formula & space group & system & functional & remark & result & lab value \\
\hline
BST50 & P4/mmm & -2.4% uniaxial strain along [110] & AM05 & - & m$_{h}$* (harmonic average over directions) 1.149 m_0 & - \\
hexagonal NiSe & P63/mmc & - & PET-OMat-S (machine-learned potential) & - & formation energy from the elements -0.23 eV/atom & NiSe (phase not stated): formation enthalpy = -14.1 kcal/mol (298 K) \\
AgCu$_{2}$Sb & P3m1 & -0.75% uniaxial strain along [11-20] & PBE & - & mean ε$_{trans}$ 0.352 % & - \\
Eu3CdO4 & Pm-3m & - & PBE & - & average DOS within approximately ±0.2 eV of the Fermi level 0.958 states/eV per atom; spin polarisation in the vicinity of the Fermi level 92.60 %; polycrystalline shear modulus in the Voigt-Reuss-Hill approximation 48.82 GPa; E$_{Hill}$ 125.0 GPa; stiffness matrix element C11 169.7 GPa; stiffness matrix element C12 57.66 GPa & - \\
Fe$_{4}$Co$_{3}$Ni & P4/mmm & +1% uniaxial strain along [110] & PBE & - & net magnetic moment μ 2.16 μ_B/atom & - \\
orthorhombic WMoP2I2 & Pmc2_1, #26 & [001] axis strained uniaxially by +2% & rev-vdW-DF2 & - & cell volume per atom 22.4 A^3/atom & - \\
Ba$_{3}$Fe$_{2}$O$_{5}$F$_{2}$ & I4/mmm & - & PBE+U & - & lattice parameter along the a axis 4.005 angstrom; cell parameter along the c axis 22.93 angstrom & - \\
rock-salt strontium oxide & Fm-3m & - & PBE & without LO-TO splitting & top zone-centre optical mode 193 cm⁻¹ & highest zone-centre phonon = 227 cm⁻¹ (infrared dielectric response) \\